We ran r2SCAN on the (010) surface of PdNiGe2 (space group Pmc21) (12.0 Å film) (remark: doubtful: it includes the strain energy of another functional's geometry) and found that its surface energy is 1.6 J/m^2.
We ran PBEsol on Cu4ScY3 (space group Im-3m, #229) and found that its formation energy is -0.2 eV atom⁻¹.
We ran PET-MAD-S 1.6 (machine-learned potential) on the pyrite palladium diselenide (001) surface (slab thickness = 6.1 Å) and found that its surface energy is 0.2 J/m^2.
When MgSe2Zn (space group R3m, #160) is calculated with PBE+D3 (remark: doubtful: it includes the strain energy of another functional's geometry), the formation energy is -1.0 eV atom⁻¹.
When the copper silver sulfide (010) surface (space group Cmcm, #63) (slab thickness = 13.7 Å) is calculated with PBE, the electron affinity χ is 4.3 eV.
When a neutral missing indium atom (site 5 of 6) in As3In4Sb (space group Cm, #8) (32-atom cell, μ_i = μ_i(pure element)) is calculated with PBEsol, the E_f is 2.4 eV.
When Al4AsSb3 (space group Amm2, #38) is calculated with PET-OMAD-S (machine-learned potential), the formation energy is -0.2 eV atom⁻¹.
When the As2GaIn (11-20) surface (space group P3m1, #156) (slab thickness = 6.2 Å) is calculated with r2SCAN0, the electron affinity χ is 3.8 eV.
We ran rSCAN on AlAs3In5N2Sb (space group P1, #1) and found that its near-Fermi-level density of states (DOS, window half-width ≈ 0.4 eV) is 0.079 states/eV per atom.
When a (110) film of CsCl (about 14 Å thick, with F for the outermost Cl) is calculated with PBE0+D3(BJ)-ATM, the calculated VBM–CBM gap is 5.2 eV.
When the (11-20) surface of CdZnS2 (space group P3m1) (7.9 Å film) is calculated with WC, the electron affinity χ is 3.7 eV.
Experimentally, undoped MoO3 (α, orthorhombic, Pnma) has an optical gap of 3.1 eV (powder, 298 K, approximate, UV-Vis diffuse reflectance). We ran HSE06@PBE on a tungsten atom occupying a molybdenum lattice site in molybdic oxide-II (space group P21/m, #11) (substituted fraction x = 1/8) and found that its calculated largest E_g near the Fermi energy is 3.251 eV and its calculated E_LUMO − E_HOMO is 3.251 eV.
When the Pb2S3Sn (110) surface (space group I4/mmm, #139) (slab thickness = 6.0 Å) is calculated with HSE06@PBE, the calculated minimum direct energy gap is 1.994 eV.
When the HfRh3 (111) surface (space group Pm-3m, #221) (slab thickness = 9.1 Å) is calculated with AM05 (remark: doubtful: it includes the strain energy of another functional's geometry), the surface energy is 2.5 J/m^2.
When a neutral missing tellurium atom in rock-salt indium(II) telluride (32 atoms per supercell) is calculated with PBEsol, the near-Fermi-level density of states (DOS, window half-width ≈ 0.4 eV) is 0.390 states/eV per atom.
We ran r2SCAN on a germanium atom occupying a silicon lattice site (next to 3 Hf, 2 Si and 4 Ti) in HfSi2Ti (space group Pmn21, #31) (substituted fraction x = 1/16) and found that its near-Fermi-level density of states (DOS, window half-width ≈ 0.4 eV) is 0.318 states/eV per atom.
We ran LDA on N2NbTi (space group I41/amd, #141) (remark: doubtful: it includes the strain energy of another functional's geometry) and found that its formation energy is -1.8 eV atom⁻¹.
We ran PBE on AlInN4Sc2 (space group Pmmm, #47) and found that its average volume per atom is 11 Å³/atom.
Measurements on SrTiO3 (Pm-3m) find a volume of 11.91 Å³/atom (diffraction). We ran LDA on cubic strontium titanium oxide (space group Pm-3m, #221) and found that its average volume per atom is 12 Å³/atom.
We ran LDA on N2TiZr (space group R-3m, #166) (remark: doubtful: it includes the strain energy of another functional's geometry) and found that its formation energy is -2.4 eV atom⁻¹.
We ran HSE06@PBE on the (010) surface of In2AlP3 (space group Cc) (10.5 Å film) and found that its E_vac − E_VBM is 5.7 eV.
When neutral antisite sodium on the arsenic sublattice in sodium iron arsenide (space group P4/nmm, #129) (24 atoms per supercell) is calculated with PBEsol (remark: doubtful), the near-Fermi-level density of states (DOS, window half-width ≈ 0.4 eV) is 0.590 states/eV per atom, the spin polarization ratio near the Fermi energy is -13.02 %, the total spin magnetic moment of the cell is 4.462 μB and the largest atomic spin magnetic moment is 2.104 μB.
When Cd2Mg3S3Se3Zn (space group Cm, #8) is calculated with PBEsol, the formation energy is -1.0 eV atom⁻¹.
When HfZrCoNi3Si4 (space group P2) is calculated with SevenNet-l3i5 (machine-learned potential), the average volume per atom is 14 Å³/atom.
We ran LDA on a neutral missing sodium atom in LiN3Na2O6 (space group Cm, #8) (24 atoms per supercell) and found that its total spin magnetic moment of the cell is 1 μB and its largest atomic spin magnetic moment is 0.137 μB.
When a sheet of SnTe5 is calculated with r2SCAN, the near-Fermi-level density of states (DOS, window half-width ≈ 0.4 eV) is 0.359 states/eV per atom.
When the BrI2Na3 (11-20) surface (space group P-6m2, #187) (slab thickness = 4.3 Å) is calculated with HSE06, the calculated minimum direct energy gap is 5.100 eV.
We ran PBEsol on AlAs2Ga2P (space group P1, #1) and found that its hole eff. mass (directional harmonic avg.) is 0.172 mₑ and its energy of mixing ΔE_mix (reference states: Ga3PAs2 and Al3PAs2, both in space group P3m1) is 3.402 meV atom⁻¹.
We ran r2SCAN+rVV10 on a sheet of MoPdS6Ti (space group Cm, #8) (3L) and found that its near-Fermi-level density of states (DOS, window half-width ≈ 0.2 eV) is 0.196 states/eV per atom.
When Cd4MgSe6Zn (space group Cm, #8) is calculated with r2SCAN, the a is 15.74 angstrom, the b is 4.254 angstrom and the lattice constant c is 10.18 angstrom.
We ran LDA on GeCSi10 (space group Cm) (remark: doubtful: the gap is so narrow that the bands may be inverted) and found that its m_e* is 0.29 mₑ.
We ran TPSS on N2TaV (space group P31m, #157) and found that its near-Fermi-level density of states (DOS, window half-width ≈ 0.4 eV) is 0.210 states/eV per atom.